ordered Ba0.75Sr0.25FI, 2D sheet by PBEsol => nearest-neighbor distance averaged over all atoms 2.855 Å, distance between the outermost atomic planes 6.059 Å, unit-cell parameter a 6.201 Å, mean bond length at the Sr site for 4-fold coordination 2.483 Å
ordered Na0.5Li0.5AlSe2 (C222_1) by PBEsol => ΔH_f -0.99 eV/atom
RbSn2AsBr2 (P-6m2), S_Br defect, 1 in 8 by LDA (remark: doubtful: it includes the strain energy of another functional's geometry) => substitution energy 1.06 eV
calcium boride (CaB6) (Pm-3m), (110)-oriented surface, 14.7 Å film by r2SCAN => nearest-neighbor distance averaged over all atoms 1.857 Å, slab thickness d between the centres of the outermost atoms 13.41 Å, shortest interatomic contact 1.637 Å
ordered CdS0.5Se0.5 (R-3m), neutral v_S defect, 28-atom cell, from the pure elements by PET-MAD-S 1.6 (machine-learned potential) => formation energy E_f 2.25 eV
TaB (Fm-3m), neutral B vacancy, 32-atom cell, Ta-rich by r2SCAN => formation energy E_f 0.19 eV
MgScAlO4(11-20) surface (R3m), 4.9 Å film by PBE => calculated direct gap E_g,dir 3.464 eV
CoMoS2Se2 (Cm) by LDA => calculated bandgap energy 0.00 eV
c-elemental silicon(311) surface, 9.8 Å film, hydrogen-capped by PBE => excess energy per unit surface area vs. the bulk and free H2 molecules 0.353 J/m²
RhCo(10-10) surface (R-3m), 6.1 Å film by vdW-DF-C09 (remark: doubtful: it includes the strain energy of another functional's geometry) => surface energy γ 2.96 J/m²
Fe3Co2Ni (Cmmm), (100) surface, 7.8 Å film by PBE => DOS near E_F (about ±0.2 eV) 0.948 states/eV per atom, spin polarization around the Fermi energy -67.98 %, maximum atom-resolved spin moment 2.962 μB
FeSi-type RuSi (P213), (001) surface, 9.4 Å film by PBEsol => surface energy γ 2.42 J/m²
LiRuIn2 (Fm-3m), (110) surface, 4.5 Å film by PBEsol => DOS near E_F (about ±0.2 eV) 0.615 states/eV per atom
ordered Mg0.25Cd0.75O (Cmc2_1) by MACE-MPA-0 (machine-learned potential) => ΔH_f -1.54 eV/atom
D019 Mg0.25Cd0.75 (P6_3/mmc), In_Cd defect, 1 in 18 by AM05 (remark: doubtful) => DOS near E_F (about ±0.4 eV) 0.305 states/eV per atom
tantalum monophosphide (TaP) (P-6m2) by PBE => calculated bandgap energy 0.00 eV; vs experiment: TaP (I41md): band gap = 0 eV (metallic, no gap)